DFT results

γ-CuTi, -3% (110) biaxial strain by EAM (force field) → volume 14.2 Å³ per atom; vs lab value: unstrained CuTi (P4/nmm): volume = 14.22 Å³/atom (diffraction)
Cu5Si (space group P-62m, hexagonal), uniaxially strained by -3% along [11-20] by PBEsol → volume 11.4 Å³ per atom
TaNaN2 (space group R-3m, rhombohedral), external pressure of 10 GPa by r2SCAN → volume 11.2 Å³ per atom
Zn2Ba (space group P6/mmm, hexagonal) by HSE06 → volume 29.5 Å³ per atom
Sn2In2AuSb (space group R-3m, rhombohedral) by r2SCAN+SOC → volume 25.7 Å³ per atom
ε-InSe (space group P-6m2) by HSE06+D3 → volume 30.1 Å³ per atom
VTlCs2Se4 (space group I-42m, tetragonal), uniaxially strained by -2.25% along [110] by r2SCAN → volume 36.0 Å³ per atom
MgB2GeO6 (space group R-3, rhombohedral), +1.5% (11-20) biaxial strain by LDA → volume 8.7 Å³ per atom
Ag2Pd5Ni (space group P2/m, monoclinic) by r2SCAN → volume 15.1 Å³ per atom
CdP2 (space group I4_122, tetragonal) by SOGGA → volume 21.3 Å³ per atom; vs lab value: CdP2 (Pna21): volume = 23.07 Å³/atom (diffraction)
Zn3Hg3Se4Te2 (space group Cm, monoclinic) by PBEsol → volume 27.3 Å³ per atom
CdI2-type MgCl2 by r2SCAN+D4 → volume 22.1 Å³ per atom; vs lab value: volume = 22.68 Å³/atom (diffraction)
PtSn2Se6 (space group R-3) by rVV10 → volume 25.3 Å³ per atom
scheelite-type VScO4 by PBEsol → volume 10.3 Å³ per atom; vs lab value: VScO4 (I41/amd): volume = 11.79 Å³/atom (296 K, diffraction)
LiKO (space group P4/nmm, tetragonal) by PBEsol → volume 13.0 Å³ per atom
LiO (space group C2/m, monoclinic), uniaxially strained by -1.2% along [010] by LDA → volume 8.6 Å³ per atom; vs lab value: unstrained LiO (P63/mmc): volume = 8.37 Å³/atom (diffraction)